Computed values

| formula | symmetry | case | method | remark | result | experiment |
|---|---|---|---|---|---|---|
| LaCuOS | P4/nmm | - | WC | - | average volume per atom 16.4 Å³ per atom | volume 17.00 Å³/atom (diffraction) |
| BaFe₂PBi | I4mm | - | MACE-MPA-0 (machine-learned potential) | - | incompressibility 63 GPa | - |
| HfSi | Cmmm | - | SCAN | doubtful: it includes the strain energy of another functional's geometry | enthalpy of formation -0.45 eV atom⁻¹ | HfSi (Pnma): formation enthalpy -142 kJ/mol, or -0.737 eV/atom (298 K) |
| NiAg2 | Immm | - | DFT (PBE) | doubtful: it includes the strain energy of another functional's geometry | enthalpy of formation 0.25 eV atom⁻¹ | - |
| Cs₂MoLiF₆ | Fm3̄m | - | PW91 | doubtful | hole effective mass (harmonic mean over directions) 8.070 m_e | - |
| NaLaTi₂O₆ | P4/mmm | - | PBE+U | doubtful | CBM effective mass 0.66 m_e | - |
| SrPbHfTiO₆ | I4̄ | -1% biaxial strain in the (100) plane | DFT (PBE) | - | average volume per atom 13.1 Å³ per atom | - |
| Ga2TeSe | - | sheet, +2% biaxial strain in its plane | MACE-MPA-0 (machine-learned potential) | - | frequency of the lowest Γ-point optical mode (negative values denote imaginary frequencies) 47.16 1/cm | - |
| FePtPd₂Ni₄ | Pmm2 | +1% biaxial strain in the (010) plane, other dimensions held | DFT (PBEsol) | - | N(E) within ~0.2 eV of EF 1.139 states/eV per atom; spin polarization ratio near the Fermi energy -55.04 %; max. atomic spin moment ms 2.941 μB; strain-induced change in total energy 3.543 meV/atom; mean in-plane stress σ∥ (positive = tensile) 4.515 GPa | - |
| Ge₂SSe | R3̄m | - | SevenNet-0 (machine-learned potential) | - | enthalpy of formation -0.17 eV atom⁻¹ | - |
| α-NiS | - | - | DFT (LDA) | - | frequency of the lowest Γ-point optical mode (negative values denote imaginary frequencies) 90.65 1/cm | - |
| TaNb₃ | Fm3̄m | - | PET-OMAD-S (machine-learned potential) | - | average volume per atom 17.6 Å³ per atom | - |